sinoite (Si2N2O), ε_biax = -1% in the (010) plane
functional: r²SCAN
volume: 11.7 Å³ per atom
measured: unstrained Si2N2O (Cmc21): volume 11.76 Å³/atom (diffraction)

NiPtFeMn (space group #99), ε_biax = +3% in the (100) plane
functional: LDA
volume: 12.4 Å³ per atom

SnCdAu2Te4 (space group #121), under 1 GPa
functional: PET-MAD-S 1.6 (machine-learned potential)
volume: 32.6 Å³ per atom

NiCo3Fe4 (space group #123)
functional: PBE
volume: 11.5 Å³ per atom

VHf2 (space group #164)
functional: SevenNet-0 (machine-learned potential)
remark: doubtful: it relaxed to a cell whose proportions differ from the given one's by over 8%
volume: 19.5 Å³ per atom

Mg2HgZn2Te5 (space group R3m), R3m order with 12% unlike pairs
functional: PBE
volume: 33.0 Å³ per atom

BiKS2 (space group #65), 67% unlike-species pairs, P2/m ordering
functional: MACE-MPA-0+D3(BJ) (machine-learned potential)
volume: 24.7 Å³ per atom
measured: BiKS2 (R-3m): volume 27.18 Å³/atom (293 K, diffraction)

α-Sn
functional: PBEsol
volume: 34.7 Å³ per atom
measured: volume 34.19 Å³/atom (diffraction)

Al2Cu2Co (space group #44)
functional: PBE
volume: 12.7 Å³ per atom

RuPtIr2Si4 (space group #6)
functional: vdW-DF-C09
volume: 14.2 Å³ per atom

Ga2AlInN3P (space group #6), ε_biax = -3% in the (001) plane
functional: PBE
volume: 14.1 Å³ per atom

SiO2 (space group #33), uniaxially strained by +1.5% along [001]
functional: Tersoff (force field)
volume: 15.9 Å³ per atom
measured: unstrained SiO2 (P3221): volume 12.56 Å³/atom (diffraction)

PbCr3 (space group #223)
functional: r²SCAN
remark: doubtful
volume: 14.1 Å³ per atom

CrTiN2 (space group #123), ε_biax = -1.2% in the (110) plane
functional: MACE-MPA-0 (machine-learned potential)
volume: 8.7 Å³ per atom

AlGaNAs (space group #156)
functional: SevenNet-l3i5 (machine-learned potential)
volume: 16.9 Å³ per atom

Ta6C5 (space group #12)
functional: PET-OMat-S (machine-learned potential)
volume: 12.1 Å³ per atom

SrHfMo2P6 (space group Pma2)
functional: PET-OMAD-S (machine-learned potential)
volume: 17.2 Å³ per atom

SnO2 (space group #137)
functional: SevenNet-0 (machine-learned potential)
volume: 12.0 Å³ per atom
measured: SnO2 (P42/mnm): volume 11.91 Å³/atom (diffraction)

Al2InBP4 (space group #156), uniaxially strained by +1.5% along [0001]
functional: r²SCAN
volume: 19.7 Å³ per atom

VInCd2O6 (space group #12), uniaxially strained by +1% along [001]
functional: MACE-MPA-0 (machine-learned potential)
volume: 12.2 Å³ per atom

CuO (space group #131), ε_biax = -1.5% in the (001) plane
functional: PBE
volume: 11.0 Å³ per atom
measured: unstrained CuO (C2/c): volume 9.85 Å³/atom (diffraction)

ordered Sn0.25Ge0.75 (space group #186)
functional: r²SCAN
volume: 25.8 Å³ per atom

SnAuZnLi (space group #216)
functional: optB86b-vdW
volume: 17.7 Å³ per atom

ZrO2 (space group #137)
functional: r2SCAN+SOC
volume: 11.3 Å³ per atom
measured: volume 11.16 Å³/atom (diffraction)